FeAuF6 (R-3), -1.6% biaxial strain in the (10-10) plane
functional: r2SCAN meta-GGA
total magnetic moment per atom: 0.38 μB/atom

AgRu2Mg3 (P4/mmm)
functional: DFT (PBEsol)
total magnetic moment per atom: 0.22 μB/atom

CoFe7N2 (I4/mmm)
functional: HSE06 hybrid DFT
total magnetic moment per atom: 2.16 μB/atom

FeMnB2 (Amm2), +4.5% (001) biaxial strain, out-of-plane dimension fixed
functional: HSE06 hybrid DFT
total magnetic moment per atom: 1.37 μB/atom
experiment: unstrained FeMnB2 (alloy, Pnma): saturation moment per atom 0.6816 μB (magnetometry)

RuCs2Br2Cl4 (I4/mmm)
functional: r²SCAN+SOC
total magnetic moment per atom: 0.22 μB/atom

inverse perovskite InCe3N
functional: HSE06 hybrid DFT
total magnetic moment per atom: 0.64 μB/atom

CoCu2 (P-3m1)
functional: r2SCAN meta-GGA
total magnetic moment per atom: 0.62 μB/atom

CsLiMnTe2 (I-4m2), -0.8% biaxial strain in the (001) plane
functional: r2SCAN meta-GGA
remark: not the ground state
total magnetic moment per atom: 1.00 μB/atom

MgCdHgMnO4 (Cm)
functional: r2SCAN meta-GGA
remark: not the ground state
total magnetic moment per atom: 0.59 μB/atom

MnIrTe (F-43m)
functional: LDA+SOC
total magnetic moment per atom: 1.32 μB/atom

Ga3Co4Mn (R-3m), under biaxial strain of -2.4% in the (0001) plane
functional: HISS
total magnetic moment per atom: 1.40 μB/atom

SnNiFe2 (F-43m)
functional: optB88-vdW
total magnetic moment per atom: 1.26 μB/atom

half-Heusler BiPdDy
functional: PBEsol+U+SOC
remark: not the ground state
total magnetic moment per atom: 1.64 μB/atom

CrAu5 (Cmmm), -1.5% biaxial strain in the (001) plane
functional: r²SCAN+rVV10
total magnetic moment per atom: 0.00 μB/atom

FeRu2Hf3 (P4/mmm)
functional: r2SCAN meta-GGA
total magnetic moment per atom: 0.05 μB/atom

InCrO2 (R-3m), +1.5% biaxial strain in the (11-20) plane
functional: HLE17
total magnetic moment per atom: 0.76 μB/atom

MnRh2Ga (Fm-3m), -1.5% uniaxial strain along [001]
functional: HSEsol
total magnetic moment per atom: 1.17 μB/atom

VAlNaO4 (I-4)
functional: DFT-LDA
total magnetic moment per atom: 0.14 μB/atom

NiWO4 (P2/c), +1% biaxial strain in the (001) plane
functional: TASK
remark: not the ground state
total magnetic moment per atom: 0.33 μB/atom

Ni3IrCo5 (P31m)
functional: r2SCAN meta-GGA
total magnetic moment per atom: 1.35 μB/atom

CoTiGe (P-62m), under biaxial strain of +3.6% in the (0001) plane
functional: HSE06 hybrid DFT
total magnetic moment per atom: 0.54 μB/atom

Cs2MoOBr5 (I4mm), +3% biaxial strain in the (001) plane
functional: AM05
total magnetic moment per atom: 0.11 μB/atom

ReFeNb10 (I4/mmm)
functional: TM
total magnetic moment per atom: 0.04 μB/atom

Fe2BiLaO6 (R32)
functional: BEEF-vdW
total magnetic moment per atom: 0.76 μB/atom

Bi2Mn2Ba (I4/mmm), external pressure of 0.5 GPa
functional: SOGGA
total magnetic moment per atom: 0.00 μB/atom

Mo2PdTe3Se3 (R3)
functional: DFT-LDA
total magnetic moment per atom: 0.00 μB/atom

RhCuMnHf (F-43m), at the lattice parameters of HfMnIrRh
functional: DFT (PBEsol)
total magnetic moment per atom: 1.02 μB/atom

HgFeZr2 (P4/mmm)
functional: PBEsol+SOC
total magnetic moment per atom: 0.13 μB/atom

TiCr3Al2 (P4/mmm)
functional: r2SCAN meta-GGA
remark: doubtful
total magnetic moment per atom: 1.27 μB/atom

ZrV2S2Se4 (C2/m)
functional: HSE06 hybrid DFT
total magnetic moment per atom: 0.24 μB/atom

AgEuSeF (P4/nmm)
functional: PBEsol+U
total magnetic moment per atom: 1.75 μB/atom

RhEuSi (P4/nmm)
functional: DFT (PBEsol)
total magnetic moment per atom: 2.38 μB/atom